Computed values

Task: estimate the r2SCAN+rVV10 result for a Cd_Al center in ordered Sc0.5Al0.5N (space group P3m1) (25% Cd).
Answer: computed widest DOS gap near the Fermi level EF 1.732 eV and computed highest occupied to lowest unoccupied eigenvalue gap 0.000 eV

Q: What does PBE+rVV10L give for 4H hexagonal Ag?
A: The density of states within about 0.2 eV of the Fermi energy is 0.276 states/eV per atom and the Fermi-surface average of vF is 13.62 10⁵ m/s.

Task: estimate the HSE06@PBE result for a sheet of BiSbS3 (space group Cm) (1 layer).
Answer: computed minimum direct band gap 2.013 eV

Task: estimate the rVV10 result for the ordered Ta0.5Nb0.5Ru(110) surface (space group P4/mmm) (8.6 Å film).
Answer: E_vac − EF 4.89 eV

Task: estimate the AM05 result for CsAlO2 (space group Fd-3m).
Answer: computed widest DOS gap near the Fermi level EF 4.411 eV and computed highest occupied to lowest unoccupied eigenvalue gap 4.411 eV

Task: estimate the AM05 result for the (110) surface of rock-salt NaBr (space group Fm-3m) (8.4 Å film).
Answer: surface energy per unit area 0.26 J/m2
In experiments on NaBr (Fm-3m), the surface energy is 0.178 J/m² ((001) face, extrapolated to 0 K, cleavage or contact angle).

Task: estimate the PW91 result for Ga6As5N (space group P31m).
Answer: energy relative to the composition-weighted average of GaN and GaAs in their P63mc forms 78.88 meV per atom

Q: What does DFT (r2SCAN) give for the (11-20) surface of Mg3P2 (space group P-3m1) (6.2 Å film)?
A: The computed minimum direct band gap is 1.117 eV.
In experiments on bulk Mg3P2 (Ia-3), the band gap is 1.6 eV (approximate value).

Task: estimate the DFT (PBE) result for Zn substituting for Ca in Lu2CaS4 (space group I41/amd) (1 in 4).
Answer: a-axis length 7.913 angstrom, unit-cell parameter c 11.25 angstrom, mean distance between the dopant and its 4 nearest neighbours 2.457 angstrom and volumetric strain based on volume per atom -3.104 %

Q: What does vdW-DF give for the WMoC(11-20) surface (space group P3m1) (4.5 Å film)?
A: The density of states within about 0.2 eV of the Fermi energy is 0.892 states/eV per atom.

Q: What does DFT (PBEsol) give for a Cl_O center in cubic SrTiO3 (1 in 24)?
A: The mean distance between the dopant and its 2 nearest neighbours is 2.243 angstrom and the volumetric strain based on volume per atom is 3.286 %.

Q: What does revPBE give for the rock-salt YBi(001) surface (12.7 Å film)?
A: The computed band-gap energy is 0.00 eV.
Experimentally, bulk YBi (Fm-3m) has a band gap of 0 eV (metallic, no gap).